Calculated properties

compound; space group; system; method; remark; result; expt.
tetragonal NbLaPb₂O₆; I4/m; -; MN12-SX; -; calculated lowest direct bandgap 3.112 eV; -
monoclinic Pb₅SrS₆; C2/m; at 1.5 GPa; r2SCAN; -; calculated lowest direct bandgap 1.258 eV; -
rhombohedral SnSc₂MgO₆; R3; at 8 GPa; AM05; -; calculated lowest direct bandgap 4.200 eV; -
HP-bismuth oxide; P31c; +1.6% biaxial strain in the (0001) plane, other dimensions held; PBEsol; -; calculated lowest direct bandgap 1.546 eV; unstrained Bi2O3 (β, tetragonal, P-421c): band gap 2.58 eV
tetragonal ordered Ge₀.₂₅Si₀.₇₅; P-4m2; at 1 GPa; HSE06; -; calculated lowest direct bandgap 1.234 eV; -
trigonal GeGaSbSe; P3m1; -; HSE06+D3(BJ); -; "calculated lowest direct bandgap 0.466 eV; directionally averaged hole effective mass (harmonic mean) 0.156 m_0"; -
SrCaAuP; F-43m; -; r2SCAN+D3(BJ); -; calculated lowest direct bandgap 1.031 eV; -
tetragonal ordered Zr₀.₅Ti₀.₅PtSi; P-4m2; -; LDA; -; calculated lowest direct bandgap 1.113 eV; -
cubic methane; I-43m; -; SCC-DFTB+LJ (tight binding); -; calculated lowest direct bandgap 18.03 eV; -
tetragonal barium peroxide; -; -; SCAN0; -; calculated lowest direct bandgap 4.817 eV; -
tetragonal lead diselenide; I4/mcm; +0.75% uniaxial strain along [100]; r2SCAN; doubtful: the gap is so narrow that the bands may be crossed or inverted; calculated lowest direct bandgap 0.493 eV; -
trigonal scandium oxysulfide; P-3m1; -; GW (G0W0 from PBEsol); -; calculated lowest direct bandgap 4.293 eV; -
triclinic TiHf₂Se₃S₃; P1; at 4.5 GPa; TASK; -; calculated lowest direct bandgap 0.982 eV; -
rhombohedral Ti₂Si₅C₇; R3m; -; B3LYP; -; "calculated lowest direct bandgap 2.438 eV; G_VRH 112.9 GPa; Hill-averaged Young's modulus 284.5 GPa; elastic stiffness constant C11 411.0 GPa; elastic stiffness constant C12 98.33 GPa; elastic stiffness constant C13 81.00 GPa"; -
fergusonite lutetium tantalate; C2/c; -1% uniaxial strain along [001]; PBEsol; -; calculated lowest direct bandgap 4.103 eV; -
rhombohedral TaBiBa₂O₆; -; at 5 GPa; HSE06; -; calculated lowest direct bandgap 3.534 eV; TaBiBa2O6 (R-3): band gap 3.2 eV (film, 40 nm, optical absorption)
B4NAs3; Pmm2; -; HSE03; -; calculated lowest direct bandgap 0.645 eV; -
rhombohedral ZrMgN₂; R-3m; -1% biaxial strain in the (0001) plane; HSE06; -; calculated lowest direct bandgap 3.051 eV; -
tetragonal K₂CsAsO₄; I-42m; at 2.5 GPa; r2SCAN; -; calculated lowest direct bandgap 4.528 eV; -
trigonal Zr₂HfC₃; P3m1; -; DD-RSH-CAM; -; calculated lowest direct bandgap 0.839 eV; -
BaMgAg2V2O8; P-3; +1.5% uniaxial strain along [1-100]; PBEsol; -; calculated lowest direct bandgap 2.808 eV; -
Sr3SiO5; P-43m; -; HSE06; -; calculated lowest direct bandgap 4.521 eV; -
SnGe3S4; Pm; -; Hartree-Fock; -; calculated lowest direct bandgap 6.763 eV; Ge0.75Sn0.25S (Pnma): smallest direct gap 1.43 eV (nanostructure, diffuse reflectance)
Cd5Se3Te2; R3m; +0.75% uniaxial strain along [0001]; HSE06; -; "calculated lowest direct bandgap 0.952 eV; energy difference ΔE with respect to the unstrained lattice 0.319 meV atom⁻¹; axial stress under uniaxial loading (tensile positive) 0.437 GPa"; CdSe0.6Te0.4 (hexagonal, P63mc): band gap 1.55 eV (film, optical absorption)